Tl<sub>2</sub>ZnGeSe<sub>4</sub> (I-42m) by PET-OMAD-S (machine-learned potential) → C44 11.39 GPa
W<sub>2</sub>S<sub>3</sub>Se (P3m1), neutral vacant S site (Va<sub>S</sub>) (site 1 of 3), 24-atom host supercell by PBE+D3(BJ) → average outward movement of the atoms coordinating the defect site -0.043 Å, maximum change in position of a host atom 0.049 Å
6H-SiC (P6<sub>3</sub>mc) by PBE0 → computed widest gap in the density of states around E<sub>F</sub> 3.699 eV, computed energy gap between occupied and unoccupied states 3.699 eV [measured: band gap = 3.0 eV (6H, UV-Vis-NIR transmission)]
(110) LiRh<sub>2</sub>As surface (Fm-3m), thickness t = 8.3 Å by DFT-r2SCAN → mean NN distance 2.496 Å, extent of the slab's atomic coordinates along the surface normal 7.582 Å, smallest interatomic separation 2.440 Å
Zr4Al3 (Cmmm), neutral Zr vacancy (8-fold site), 28-atom cell by DFT (LDA) → DOS near E<sub>F</sub> (about ±0.4 eV) 0.702 states/eV per atom
(010) marcasite-type FeSe<sub>2</sub> surface, thickness t = 8.7 Å by DFT-r2SCAN (remark: doubtful) → surface energy γ 1.12 J m-2
Si2CGe (Pmn21), (100) surface, 10.2 Å film by PW91 (remark: doubtful: it includes the strain energy of another functional's geometry) → surface energy γ 0.87 J m-2
Zn<sub>2</sub>SSe (P-4m2), neutral Zn-on-S antisite (Zn<sub>S</sub>), 32-atom host supercell by revTPSS (remark: doubtful) → cell spin magnetic moment 1.997 μ_B
Mg<sub>3</sub>Se<sub>2</sub>Te (P-3m1) by HSE06@PBE → computed widest gap in the density of states around E<sub>F</sub> 1.169 eV, computed energy gap between occupied and unoccupied states 1.169 eV
hcp Fe (P63/mmc), (10-11) surface, 5.6 Å film by DFT-PBE (remark: doubtful) → DOS near E<sub>F</sub> (about ±0.2 eV) 2.062 states/eV per atom
BaSrNb<sub>2</sub>O<sub>6</sub> (I4/mmm), substitutional H on the O site (H<sub>O</sub>), 1 out of 18 by MACE-MPA-0 (machine-learned potential) → substitution energy 4.49 eV
SnGeSi3 (R3m), Al substituting for Si (site 2 of 6), 1 in 18 by r2SCAN+SOC (remark: doubtful) → DOS near E<sub>F</sub> (about ±0.4 eV) 0.097 states/eV per atom
(100) InBi surface (P4/nmm), thickness t = 7.3 Å by CHGNet 0.3.0 (machine-learned potential) → surface energy γ 0.09 J m-2
Sb<sub>2</sub>Te<sub>3</sub>, freestanding sheet, in-plane strain ε<sub>xx</sub> = ε<sub>yy</sub> = -0.5% by DFT-r2SCAN → computed widest gap in the density of states around E<sub>F</sub> 0.975 eV, computed energy gap between occupied and unoccupied states 0.975 eV
GeSi<sub>7</sub> (R3m), neutral vacant Si site (Va<sub>Si</sub>) (site 6 of 7), 32-atom supercell, Ge-rich conditions by DFT (LDA) (remark: doubtful: it includes the strain energy of another functional's geometry) → formation enthalpy 3.31 eV
scheelite-type SrMoO4 (I41/a), neutral Sr vacancy, 24-atom cell by DFT-PBE → cell spin magnetic moment 2 μ_B, largest local magnetic moment (spin contribution) 0.357 μ_B
ZrSiO4 (P321) by PET-MAD-S 1.6+D3(BJ) (machine-learned potential) → volume per atom 20.0 A^3/atom [measured: ZrSiO4 (I41/amd): volume = 10.86 Å³/atom (diffraction)]
TiGaAl (I4<sub>1</sub>md) by DFT (LDA) → DOS near E<sub>F</sub> (about ±0.4 eV) 0.425 states/eV per atom
(0001) hcp Cu surface, thickness t = 10.3 Å by DFT-PBE → work function Φ 4.75 eV [measured: Cu (Fm-3m): work function = 4.5 eV (approximate)]
NiTeSe (P3m1), (11-20) surface, 3.7 Å film by DFT-PBE (remark: doubtful: it includes the strain energy of another functional's geometry) → surface energy γ 0.40 J m-2
tetragonal SrTiO3 (I4/mcm) by DFT-PBEsol → C44 47.23 GPa, Voigt-Reuss-Hill Poisson ratio ν<sub>VRH</sub> 0.310, longitudinal acoustic velocity (polycrystalline average) 7.463 km s⁻¹, transverse elastic wave velocity in the polycrystal 3.918 km s⁻¹, θ<sub>D</sub> from elastic constants 573.0 K [measured: Debye temperature = 513 K (single crystal, calorimetric, low-temperature specific heat); SrTiO3 (Pm-3m): Poisson's ratio = 0.236; SrTiO3 (perovskite, Pm-3m): longitudinal speed of sound = 8.029 km/s (298 K, Hill average of single-crystal elastic constants, ultrasonic pulse), transverse speed of sound = 4.778 km/s (298 K, Hill average of single-crystal elastic constants, ultrasonic pulse)]
(100) SnSi<sub>2</sub>Ge<sub>3</sub> surface (I-4m2), H-passivated thin film, t = 8.2 Å by DFT-PBE → CBM depth below vacuum 3.54 eV
(010) Ta<sub>5</sub>WC<sub>6</sub> surface (Cmmm), thickness t = 20.1 Å by DFT-PBE → computed band gap E<sub>g</sub> 0.00 eV
B2 CoTi (Pm-3m), (110) surface, 4.2 Å film by DFT-r2SCAN (remark: doubtful) → work function Φ 4.17 eV
(010) In<sub>4</sub>AlP<sub>3</sub>As<sub>2</sub> surface (Cm), thickness t = 8.3 Å by DFT (LDA) → ionization potential 5.40 eV
(010) TiVO<sub>4</sub> surface (Cmmm), thickness t = 9.8 Å by RPBE → DOS near E<sub>F</sub> (about ±0.2 eV) 0.332 states/eV per atom, spin polarization near the Fermi level 99.95 %, largest local magnetic moment (spin contribution) 1.337 μ_B
(100) YSc<sub>2</sub>In<sub>2</sub>N<sub>5</sub> surface (C2/m), thickness t = 9.5 Å by MACE-MPA-0 (machine-learned potential) → surface energy γ 1.57 J m-2
HfZrPdPtSi2 (Pmc2_1), (010)-oriented surface, film thickness 7.5 Å by MACE-MPA-0 (machine-learned potential) → surface energy γ 1.94 J m-2
(11-20) wurtzite GaAs surface, thickness t = 10.0 Å by DFT-PBEsol → surface energy γ 0.60 J m-2 [measured: GaAs (zinc-blende, F-43m): surface energy = 0.86 J/m² ((110) face)]
ZrV2O6H2, neutral H vacancy in a sheet, 33-atom cell by DFT-HSE06 → computed energy gap between occupied and unoccupied states 3.438 eV, cell spin magnetic moment 1 μ_B, largest local magnetic moment (spin contribution) 0.931 μ_B
As<sub>4</sub>Se<sub>3</sub>S<sub>3</sub>, freestanding sheet by revTPSS → average electron effective mass 0.89 m_0
W<sub>3</sub>Mo<sub>2</sub>N<sub>5</sub> (P-6m2), neutral O interstitial (O<sub>i</sub>), 40-atom host supercell by DFT-PBEsol → DOS near E<sub>F</sub> (about ±0.4 eV) 0.443 states/eV per atom